Calculated properties

Compound  Space group  System  Theory  Result  observed
PdAuSn8  C222  (001)-plane biaxial strain: +0.75%  PET-OMat-S (machine-learned potential)  elastic strain energy 0.670 meV per atom; avg. in-plane stress (+ = tension) 0.573 GPa  -
SnSi3O8  C2/m  (100)-plane biaxial strain: -0.5%  WC  volume 8.9 A^3/atom  -
Ga2AlBN4  Pmm2  -  MACE-MPA-0+D3(BJ) (machine-learned potential)  volume 11.7 A^3/atom  -
CaSnPb2  P4/mmm  -  PET-OMAD-S (machine-learned potential)  volume 27.8 A^3/atom  -
Hf2TiS3Se3  P3m1  -  PET-OMAD-S+D3(BJ) (machine-learned potential)  softest optical mode frequency at q = 0 (negative if unstable) 27.78 cm-1  -
wurtzite ZnSe  P63mc  -  GW (G0W0 from PBE)  computed Eg 2.42 eV  band gap = 2.79 eV (single crystal, 295 K, photoconductivity maximum)
Cd2SSe  R3m  (0001)-plane biaxial strain: +0.5%  DFT-PBEsol  CBM effective mass 0.07 m0  -
C15 ZrZn2  Fd-3m  at 2.5 GPa  DFT (LDA)  volume 15.2 A^3/atom  ZrZn2 (Fd-3m) at ambient pressure: volume = 16.86 Å³/atom (diffraction)
InAlO2  I4mm  at 8 GPa  DFT-HSE06  computed direct band gap 4.098 eV  -
Li4Mg  C2/m  (001)-plane biaxial strain: -3%  MACE-MPA-0 (machine-learned potential)  volume 19.5 A^3/atom  -
LaCoPtSi2  I-4m2  -  DFT-PBE  total magnetic moment per atom 0.20 Bohr magnetons per atom  -
Li2CoMnO4  P2/c  -  DFT-r2SCAN  total magnetic moment per atom 0.00 Bohr magnetons per atom  -